Simulation summary

crystal & symmetry & system & lab value & functional & volume per atom [A^3/atom] \\
\hline
GeS & R3m, #160 & -1.5% biaxial strain parallel to (0001) & unstrained GeS (Pnma): volume 20.48 Å³/atom (diffraction) & AM05 & 20 \\